| Formula | Symmetry | System | Theory | Remark | Result | experiment |
|---|---|---|---|---|---|---|
| Mo3ReS4Se4 | P3m1 | -2.25% biaxial strain in the (0001) plane | PBE+D3(BJ) | - | electronic DOS in a window of about ±0.4 eV centered on the Fermi energy 0.255 states/eV per atom; maximum spin magnetic moment on a single atom 0.000 μ_B; E(ε) − E(0) 12.65 meV per atom; mean in-plane normal stress in the tension-positive convention -4.428 GPa | - |
| Zr2Te3Se | - | two-dimensional structure | DFT-LDA | - | work function φ 5.16 eV | - |
| Mn2IrCoGe2 | P-6m2, no. 187 | biaxial ε∥ = +2%, (0001) plane | GGA-PBEsol | - | electronic DOS in a window of about ±0.2 eV centered on the Fermi energy 0.724 states/eV per atom; near-EF spin polarization -3.18 %; maximum spin magnetic moment on a single atom 2.774 μ_B; E(ε) − E(0) 13.89 meV per atom; mean in-plane normal stress in the tension-positive convention 8.200 GPa | - |
| Ga2TeSe | P3m1 | -0.8% biaxial strain in the (0001) plane | GW (G0W0@PBE) | - | theoretical band gap Eg 1.14 eV | GaTe0.5Se0.5 (alloy, monoclinic, C2/m): band gap 1.8 eV (nanostructure, photoluminescence) |
| Ti8Si5Ge3 | Pm, no. 6 | - | DFT-LDA | - | electronic DOS in a window of about ±0.4 eV centered on the Fermi energy 0.586 states/eV per atom | - |
| SiGe | P-3m1 | -4.5% uniaxial strain along [0001], other dimensions held | GFN1-xTB (tight binding) | without LO-TO splitting | maximum zone-center phonon frequency (no LO-TO splitting) 443 cm⁻¹ | Si0.5Ge0.5 (diamond-type random alloy, Fd-3m): highest zone-centre phonon 490 cm⁻¹ (film, 300 K, Raman scattering) |
| Na6GeS | P-6m2 | - | GGA-PBEsol | - | electronic DOS in a window of about ±0.2 eV centered on the Fermi energy 0.277 states/eV per atom | - |
| Mo2Cr2CN3 | P-6m2, no. 187 | 15% unlike-species pairs, P-6m2 ordering | r²SCAN | doubtful: it includes the strain energy of another functional's geometry | energy difference ΔE with respect to the P3m1 ordered configuration 20.09 meV per atom | - |
| Ba2ZrTiO6 | Pmm2 | at 4 GPa | PW91 | - | theoretical band gap Eg 2.39 eV | Ba2ZrTiO6 (alloy, Pm-3m) at ambient pressure: band gap 3.3 eV (diffuse reflectance) |
| HfZrSi2O8 | I-4m2, no. 119 | - | HSE06@PBE | - | theoretical direct gap Eg,dir 7.213 eV | - |
| CoTi | Pm-3m | - | GGA-PBEsol | - | electronic DOS in a window of about ±0.2 eV centered on the Fermi energy 1.066 states/eV per atom; average vF 3.224 10⁵ m/s; maximum spin magnetic moment on a single atom 0.750 μ_B | - |
| HgTe | P3221 | - | r²SCAN | doubtful | mean clamped-ion dielectric constant 12.21 | HgTe (zincblende, F-43m): electronic permittivity 14 |
| disilicon dinitride oxide | Cmc21, no. 36 | - | GGA-PBE | - | theoretical band gap Eg 5.17 eV | - |
| Ta2NbN3 | R32, no. 155 | biaxial ε∥ = +0.8%, (10-10) plane | r²SCAN | without LO-TO splitting | maximum zone-center phonon frequency (no LO-TO splitting) 582 cm⁻¹ | - |
| monoclinic indium germanate | - | at a pressure of 6 GPa | GGA-PBE | - | volume per atom 12.9 A^3/atom | In2Ge2O7 (C2/m) at ambient pressure: volume 12.73 Å³/atom (300 K, diffraction) |
| CaZnNI | R3m, no. 160 | - | SevenNet-0 (machine-learned potential) | - | E_form -0.59 eV per atom | - |
| AgCuAl2Se4 | I-4, no. 82 | keeping the AgCuGa2Se4 lattice | GGA-PBE | - | theoretical direct gap Eg,dir 0.978 eV | - |
| ZrSiS4 | Cmmm, no. 65 | - | GGA-PBE | - | theoretical band gap Eg 0.00 eV | - |
| KZnLaH6 | P3m1, no. 156 | shear strain of +4.5% between the [0001] and [1-100] directions | r²SCAN+D3(BJ)-ATM | - | E(ε) − E(0) 2.572 meV per atom; shear stress 1.616 GPa | - |
| ilmenite-type zinc metastannate | - | - | HSE06@PBE | - | theoretical direct gap Eg,dir 3.371 eV | optical gap 3.7 eV (at an unstated temperature, by optical absorption) |
| HfSi5N8 | I-4 | - | GLLB-SC | - | harmonic average of the effective mass of holes over crystal directions 2.207 m₀ | - |
| Si | - | sheet | GFN1-xTB (tight binding) | - | average in-plane Young's modulus of the sheet 56.93 N/m | - |
| Bi2TaSbO8 | Cmmm | - | HSE06@PBE | - | theoretical band gap Eg 1.57 eV | - |
| titania-II | - | -0.5% axial strain in the [001] direction | Buckingham (force field) | - | E(ε) − E(0) 0.211 meV per atom; applied uniaxial stress (σ > 0 for tension) -1.362 GPa | - |